Computed values

LAK run on Ni2MnIn in Fm-3m finished: density of states within about 0.4 eV of the Fermi level = 0.537 states/eV per atom, spin polarisation near the Fermi level = -43.42 %, largest spin moment on one atom = 3.868 μB [expt.: ordered moment 3.7 μB (for Mn, 15 K, XMCD)]
PBE run on Mg1 O2 Zn1 in #156, m/n superlattice, m = 4, n = 4 finished: mean electron mass = 0.29 electron masses